In2SeS (R3m) by PBEsol+D3 => average volume per atom 26.7 Å3/atom
tetragonal MgCdZn2Te4 (I-42m, no. 121) by r²SCAN+D3(BJ) => average high-frequency dielectric constant 6.918, isotropically averaged refractive index n(λ → ∞) 2.630
trigonal Li3YAs2 (P-3m1, no. 164) by PET-OMat-S (machine-learned potential) (remark: without LO-TO splitting) => highest-frequency Γ mode without LO–TO splitting 437 cm-1
15R-ZnS, +4.5% biaxial strain parallel to (0001), zero out-of-plane strain by DFT-PBEsol => E_strain 40.89 meV per atom, mean in-plane normal stress in the tension-positive convention 6.854 GPa
orthorhombic NaAcPb2Se3S (Immm, no. 71) by DFT-r2SCAN => ΔHf -1.37 eV/atom
monoclinic Mo3S3Se2Te (Cm, no. 8), biaxial ε∥ = -0.75%, (001) plane by r²SCAN+D3(BJ) => longest S bond length in the first coordination shell 2.411 Å, out-of-plane strain normal to (001) 0.444 %
tetragonal La3O4At (P4/mmm, no. 123) by DFT-r2SCAN => static dielectric constant ε0 17.5
Pb4Ge3Sn (Cm) by MACE-MPA-0 (machine-learned potential) (remark: doubtful: it relaxed to a cell whose proportions differ from the given one's by over 8%) => ΔHf 0.23 eV/atom
MgCu2SiSe3Te (Cm) by SevenNet-l3i5 (machine-learned potential) => average volume per atom 23.9 Å3/atom
Mg2GeO4 (Imma), on the lattice of Mg2SiO4 by DFT-HSE06 (remark: without LO-TO splitting) => highest-frequency Γ mode without LO–TO splitting 867 cm-1; vs measured: unstrained Mg2GeO4 (Fd-3m): highest zone-centre phonon 777 cm⁻¹ (powder, Raman)
orthorhombic MgGa2O4 (Cmcm, no. 63) by SG4 => electron effective mass m* 0.25 m_0
monoclinic Cu2Br3Cl (Pm, no. 6) by rVV10+SOC => electronic density of states near the Fermi level (within about 0.2 eV) 0.646 states/eV per atom, largest on-site spin moment 0.338 Bohr magnetons, largest single-atom μ_orb (magnitude) 0.012 Bohr magnetons